DFT results

PBEsol predicts that rhombohedral BiFeO3 (ε_biax = +1% in the (10-10) plane) has a cell volume per atom of 12.2 A^3/atom. In the lab, unstrained BiFeO3 (R3c) shows a volume of 12.46 Å³/atom (298 K, diffraction).

HSE12s gives trigonal W2CuCS2 (No. 156) a cell volume per atom of 14.2 A^3/atom.

r2SCAN predicts that GaAlAsSb (Pmm2) (at 3 GPa) has a cell volume per atom of 24.8 A^3/atom.

BEEF-vdW gives rock-salt VC (No. 225) a cell volume per atom of 9.0 A^3/atom. Measurements on it find a volume of 9.14 Å³/atom (diffraction).

GAM predicts that hexagonal Mo2Ru3Ni (No. 187) has a cell volume per atom of 14.1 A^3/atom.

MACE-MPA-0 (machine-learned potential) predicts that monoclinic La4Ni3PtSi4 (No. 5) has a cell volume per atom of 21.0 A^3/atom.

HSE06+D3(BJ) predicts that monoclinic Zr4P2Se3S (No. 6) (ε_[100] = -2.25%, uniaxial) has a cell volume per atom of 20.3 A^3/atom.

HSE06 predicts that rhombohedral AuVS2 (No. 166) has a cell volume per atom of 16.8 A^3/atom. Measurements on AuVS2 (P63/mmc) find a volume of 16.49 Å³/atom (diffraction).

HISS predicts that Ca2N2Cl (C2/c) has a cell volume per atom of 16.9 A^3/atom.

r²SCAN+D3(BJ) gives monoclinic In2BiSbSe4Te2 (No. 8) a cell volume per atom of 28.6 A^3/atom.

AM05 predicts that chalcopyrite ZnSnN2 (ε_biax = +1% in the (001) plane) has a cell volume per atom of 13.7 A^3/atom.

r2SCAN predicts that tetragonal TiNb2CN2 (No. 107) has a cell volume per atom of 10.6 A^3/atom.

r2SCAN predicts that tetragonal Zr4CuAg (No. 123) has a cell volume per atom of 20.3 A^3/atom.

LDA gives cubic Sr2ZrAlO6 (No. 225) a cell volume per atom of 12.0 A^3/atom.

HSE06 gives Ba2MgZnAl (Cm) a cell volume per atom of 33.1 A^3/atom.

rVV10 predicts that trigonal TiSeTe (No. 164) has a cell volume per atom of 25.0 A^3/atom.

PBEsol predicts that tetragonal ordered Ge0.5Si0.5O2 (No. 82) has a cell volume per atom of 15.3 A^3/atom.

r2SCAN predicts that monoclinic Y2Ga2Se (No. 12) has a cell volume per atom of 22.3 A^3/atom.

PBEsol predicts that monoclinic Mg2Zn2SnGeO8 (No. 12) has a cell volume per atom of 10.9 A^3/atom.

HSE06 predicts that baddeleyite-type TiO2 (P21/c) has a cell volume per atom of 9.6 A^3/atom. Experimentally, it has a volume of 8.68 Å³/atom (diffraction).

PBEsol gives orthorhombic Cd3S2Se (No. 71) (external pressure of 1 GPa) a cell volume per atom of 20.3 A^3/atom.

LDA gives orthorhombic CuPSe (No. 31) a cell volume per atom of 16.8 A^3/atom.

PBEsol gives Ca5MgTe6 (P31m) a cell volume per atom of 37.4 A^3/atom.

PBEsol+D3(BJ) gives trigonal ordered Mg0.5Zn0.5S (No. 156) (external pressure of 2 GPa) a cell volume per atom of 19.8 A^3/atom.